| Crystal | Symmetry | System | Method | Atomic volume [A^3/atom] | observed |
|---|---|---|---|---|---|
| fluorite-type NiSi2 | - | - | DFT (PBE) | 13.4 | volume 13.17 Å³/atom (diffraction) |
| Ho2SmLa2Co15 | No. 123 | - | DFT (PBE) | 15.9 | - |
| Pd | Fm-3m | - | vdW-DF2 | 17.1 | volume 14.71 Å³/atom (diffraction) |
| HfTi3Si4 | No. 47 | - | PET-OMAD-S (machine-learned potential) | 14.9 | - |
| Cu2ZnSnSe4 | I-42m | - | DFT-LDA | 22.1 | volume 22.93 Å³/atom (diffraction) |
| Sc2AlN3 | I4/mmm | - | DFT-LDA | 10.1 | - |
| ReRu9 | No. 187 | +0.5% (0001) biaxial strain | DFT-LDA | 13.2 | - |
| MoN | No. 194 | +2% (0001) biaxial strain | DFT (PBEsol) | 10.1 | unstrained MoN (P63mc): volume 10.01 Å³/atom (diffraction) |
| spinel MgRh2O4 | - | uniaxial strain ε = -2% along [001] | PET-OMat-S (machine-learned potential) | 11.4 | unstrained MgRh2O4 (Fd-3m): volume 11.08 Å³/atom (diffraction) |
| lonsdaleite (C) | No. 194 | - | CHGNet 0.3.0 (machine-learned potential) | 5.7 | volume 5.66 Å³/atom (diffraction) |
| SnPt2Se6 | P-3m1 | +1% uniaxial strain along [0001] | PBE+D3(BJ) | 21.8 | - |
| Ti3Hf2C2N3 | No. 160 | -1.2% (0001) biaxial strain | r2SCAN meta-GGA | 10.5 | - |
| LaSc | No. 123 | +2% (001) biaxial strain | optB88-vdW | 30.8 | - |
| NiCoPt2 | No. 65 | +2% (010) biaxial strain | DFT (PBEsol) | 13.1 | - |
| Y2Sc2InGa2N7 | No. 44 | -1% (010) biaxial strain | DFT (PBEsol) | 11.7 | - |
| Li2WO4 | Fd-3m | -2.4% biaxial strain in the (001) plane | SevenNet-l3i5 (machine-learned potential) | 11.2 | unstrained Li2WO4 (C2/c): volume 10.36 Å³/atom (diffraction) |